DFT results

crystal & space group & method & result & experimental value \\
\hline
TmAu2 & I4/mmm & r2SCAN+D4 & lattice constant a 3.656 angstrom; length of lattice vector c 8.888 angstrom & a = 3.644, c = 8.896 Å (diffraction) \\
orthorhombic LaFeO3 & - & vdW-DF-cx & lattice constant a 5.397 angstrom; b-axis length 7.627 angstrom; length of lattice vector c 5.466 angstrom & a = 3.92 Å (perovskite, on the paper's own axes) \\
spinel CuRh2S4 & - & r2SCAN+rVV10 & lattice constant a 9.767 angstrom & a = 9.72 Å (spinel) \\
Ba2BiFeS5 & Pnma, No. 62 & revPBE & lattice constant a 12.402 angstrom; b-axis length 8.973 angstrom; length of lattice vector c 9.246 angstrom & a = 12.121, b = 8.913, c = 8.837 Å (293 K, diffraction, on the paper's own axes) \\